Calculated properties

- ruthenium palladium germanide (RuPdGe₂) [Pmc2₁]: PET-OMAD-S (machine-learned potential) energy of formation -0.42 eV/atom
- Cd3SSe2 [Immm]: r2SCAN meta-GGA (remark: doubtful: the gap is so narrow that the bands may be crossed or inverted) theoretical smallest direct gap 0.058 eV
- ZrTiTa2Ir4Si4 [Pm], -3% biaxial strain in the (001) plane, other dimensions held: r2SCAN+rVV10 density of states within about 0.4 eV of the Fermi level 0.450 states/eV per atom
- BaHfSi₃O₉ [P6̄c2], under biaxial strain of +1.6% in the (0001) plane: PET-MAD-S 1.6 (machine-learned potential) volume 14.5 Å³/atom; vs measured: unstrained BaHfSi3O9 (P-6c2): volume = 14.20 Å³/atom (diffraction)
- cesium vanadium chromium fluoride (Cs₃V₂CrF₁₂) [Amm2]: DFT (PBEsol) volume 17.2 Å³/atom
- KCu₄In₆ intermetallic [P6̄m2]: r2SCAN meta-GGA volume 20.8 Å³/atom
- Ru₃Pt intermetallic [Imm2]: RPBE density of states within about 0.2 eV of the Fermi level 1.109 states/eV per atom, mean Fermi velocity 3.815 10⁵ m/s
- tetragonal lead titanate, under biaxial strain of +1.6% in the (001) plane: DFT (PBEsol) strain normal to the (001) plane -3.403 %
- β-SnS [Cmcm], +2.4% uniaxial strain along [001]: DFT-LDA mean electron mass 0.20 m_e; vs measured: unstrained SnS (Pnma): electron mass = 0.45 m_e (density-of-states, approximate)
- hafnium vanadium oxide (HfVO₄) [P4̄m2]: r2SCAN meta-GGA volume 10.1 Å³/atom
- NbFe₂Al intermetallic [Fm3̄m], keeping the VFe₂Al lattice: DFT (PBE) bulk modulus 328 GPa
- tantalum vanadium oxide (TaVO₅) [P2₁/m], under biaxial strain of +2.4% in the (001) plane: PBE+D3(BJ) lattice constant a 6.631 Å, lattice constant b 3.844 Å, lattice constant c 6.845 Å, density 5.937 g/cm³, mean distance to the nearest neighbour 1.803 Å, shortest distance from O to its first shell of neighbours 1.585 Å
- MoSiC₂ [P4̄m2], biaxially strained by +3% in the (001) plane, cell otherwise fixed: DFT (PBE) mean distance to the nearest neighbour 1.990 Å, shortest distance from Mo to its first shell of neighbours 2.069 Å, longest distance from Mo to its first shell of neighbours 2.069 Å
- TiVCN [P4/mmm]: PET-MAD-S 1.6 (machine-learned potential) (remark: without LO-TO splitting) top optical phonon 611 cm-1
- WSeO₆ [P4mm]: r2SCAN meta-GGA theoretical band gap 0.22 eV
- Hg₆SSe₂Te₃ [P3m1], keeping the Cd₆SSe₂Te₃ lattice: PBE0 (remark: doubtful: the k-mesh, or the interpolation on it, may be too coarse) theoretical smallest direct gap 0.548 eV
- MnI2 [C2/m], +1.6% uniaxial strain along [010]: DFT-LDA largest spin moment on one atom 4.355 μB, hole mass (harmonic mean over directions) 0.643 m_e, energy relative to the unstrained cell 1.221 meV/atom, uniaxial stress, positive in tension 0.783 GPa; vs measured: unstrained MnI2 (CdI2 type, P-3m1): ordered moment = 4.6 μB (for Mn, helimagnetic phase)
- Si₄CGe₃ [Amm2], -1.5% strain applied along the [100] axis: PET-OMAD-S (machine-learned potential) energy relative to the unstrained cell 1.656 meV/atom, uniaxial stress, positive in tension -1.966 GPa
- B2 ScRu [Pm-3m], +2% biaxial strain in the (111) plane: DFT (PBE) volume 16.9 Å³/atom; vs measured: unstrained ScRu (Pm-3m): volume = 16.43 Å³/atom (diffraction)
- Sn₂Si₄C₃Ge₃ [P3m1], +0.8% strain applied along the [11̄00] axis: rev-vdW-DF2 density of states within about 0.4 eV of the Fermi level 0.174 states/eV per atom, energy relative to the unstrained cell 0.567 meV/atom, uniaxial stress, positive in tension 1.261 GPa
- LiBiCl4, sheet, +0.75% biaxial strain in its plane: HSE06@PBE electron affinity 4.43 eV
- NiO [P42/mmc], +2% uniaxial strain along [100], other dimensions held: rigid-ion Morse (force field) lowest optical phonon at the zone centre (negative if imaginary) 105.9 cm⁻¹
- yttrium scandium antimonide (YScSb₄) [Amm2], under biaxial strain of -2.4% in the (100) plane: DFT (PBE) lattice constant a 4.612 Å, lattice constant b 4.210 Å, lattice constant c 16.11 Å, density 6.591 g/cm³, mean distance to the nearest neighbour 3.106 Å, shortest distance from Sc to its first shell of neighbours 3.107 Å
- L12 yttrium trialuminide [Pm3̄m]: DFT-LDA density of states within about 0.2 eV of the Fermi level 0.296 states/eV per atom, shear modulus (Hill average) 67.94 GPa, Young's modulus (Hill average) 160.8 GPa, elastic constant C11 172.1 GPa, elastic constant C12 40.97 GPa, elastic constant C44 69.56 GPa
- thortveitite-type magnesium pyroarsenate, +1.6% strain applied along the [100] axis: DFT (PBEsol) lattice constant a 6.577 Å, lattice constant b 8.571 Å, lattice constant c 4.788 Å, density 3.919 g/cm³, mean distance to the nearest neighbour 1.766 Å, shortest distance from Mg to its first shell of neighbours 2.053 Å; vs measured: Mg2As2O7 (C2/m): a = 6.567, b = 8.524, c = 4.739 Å (X-ray diffraction, on the paper's own axes); unstrained Mg2As2O7 (thortveitite type, C2/m): density = 3.982 g/cm³ (directly measured density)
- GeSi₉C₂ [Cm]: DFT (PBEsol) energy of formation 0.19 eV/atom
- Sr2HfTiO6 [Amm2]: DFT (PBEsol) longest distance from Ti to its first shell of neighbours 1.918 Å
- LiInO2 [P4/nmm], +0.75% biaxial strain in the (001) plane: DFT-LDA energy relative to the unstrained cell 0.678 meV/atom, mean in-plane stress, positive in tension 1.288 GPa
- hexagonal BaVSe₃, under biaxial strain of +1.5% in the (0001) plane: MACE-MPA-0 (machine-learned potential) volume 25.5 Å³/atom; vs measured: unstrained BaVSe3 (P63/mmc): volume = 24.87 Å³/atom (diffraction)
- anti-Ruddlesden–Popper Ca₄Bi₂O: PET-OMAD-S (machine-learned potential) volume 25.7 Å³/atom
- CaPb5SnGeO2 [Amm2]: r2SCAN meta-GGA density of states within about 0.2 eV of the Fermi level 0.191 states/eV per atom
- RuRhNi intermetallic [I4mm]: DFT-LDA (remark: doubtful: it includes the strain energy of another functional's geometry) energy of formation 0.09 eV/atom